AgAl (#166) by DFT-PBE -> volume 17.1 Å³ per atom
Zn2Sn2P3As (#5), +1% isotropic strain within the (010) plane by GLLB-SC -> hole mass (harmonic mean over directions) 0.166 m_e
Zn2SSe (Pmc21) by PET-OMat-S+D3(BJ) (machine-learned potential) -> volume 21.0 Å³ per atom
HfSnS3Se (#156), +1.2% uniaxial strain parallel to [1-100] by GW (G0W0@LDA) -> theoretical band gap 1.03 eV
cubic CuRh2O4 by PET-OMat-S (machine-learned potential) -> volume 11.3 Å³ per atom [observed: CuRh2O4 (I41/amd): volume = 10.76 Å³/atom (295 K, diffraction)]
niobium diantimonide (#12), biaxially strained by +1.6% in the (010) plane, cell otherwise fixed by MACE-MPA-0 (machine-learned potential) -> energy relative to the unstrained cell 9.490 meV/atom, mean in-plane stress, positive in tension 3.964 GPa
PbSnSb2 (#160) by vdW-DF-C09 -> theoretical band gap 0.00 eV
WNiAl2 (#225) by MACE-MPA-0 (machine-learned potential) -> volume 13.5 Å³ per atom
Sc3LaB (#221) by MACE-MPA-0 (machine-learned potential) -> lowest optical phonon at the zone centre (negative if imaginary) -64.12 cm⁻¹
KLaHf2O6 (#38), 8 GPa, initial space group Amm2 by DFT-HSE06 -> theoretical band gap 5.10 eV
Sc5GaN6 (#12) by PET-MAD-S 1.6 (machine-learned potential) -> volume 11.0 Å³ per atom
Ga4PAs3 (#38), in the unit cell of In4PAs3 by B3PW91 (remark: doubtful: the run may have ended in a false, metastable or unconverged electronic or spin state) -> theoretical band gap 0.55 eV [observed: Ga4PAs3 (alloy, F-43m): band gap = 1.72 eV (film, photoluminescence)]
MgCu2N2 (#164) by PET-OMAD-S (machine-learned potential) -> shear modulus (Hill average) 45.35 GPa, Young's modulus (Hill average) 123.6 GPa, elastic constant C11 216.8 GPa, elastic constant C12 130.5 GPa, elastic constant C13 130.6 GPa, elastic constant C33 160.7 GPa
GaSc2B3Sb6 (#156) by DFT-PBEsol -> energy of formation 0.21 eV per atom
TiLi3 (#221) by MACE-MPA-0 (machine-learned potential) -> lowest optical phonon at the zone centre (negative if imaginary) 164.0 cm⁻¹
γ-silicon nitride, P = 4 GPa by DFT-PBEsol -> volume 8.2 Å³ per atom [observed: Si3N4 (P63/m) at ambient pressure: volume = 10.40 Å³/atom (295 K, diffraction)]
CoNiGeSi (#11), +1% isotropic strain within the (010) plane by DFT-PBE -> density of states within about 0.2 eV of the Fermi level 0.369 states/eV per atom
PbSn2O3 (#129), -0.75% uniaxial strain parallel to [001] by PBE0@PBE -> theoretical band gap 1.45 eV
Mo2Ru2CAs3 (#156) by rSCAN -> density of states within about 0.2 eV of the Fermi level 0.905 states/eV per atom
Hf3Ru2 (#176) by DFT-PBE -> elastic constant C44 33.00 GPa, Poisson's ratio (Hill average) 0.397, longitudinal speed of sound in a polycrystal 3.920 km/s, transverse speed of sound in a polycrystal 1.623 km/s, elastic Debye temperature 201.7 K
Sn3Ge2SiN8 (#12) by DFT-PBEsol -> mean electron mass 0.15 electron masses
Co2Bi3O7 (#36) by DFT-r2SCAN -> net moment 0.42 μB per atom
TaV3C4 (#187) by rSCAN (remark: doubtful) -> density of states within about 0.2 eV of the Fermi level 0.617 states/eV per atom
KCu4As2 (#166), +3% isotropic strain within the (0001) plane by PW91 -> theoretical band gap 0.00 eV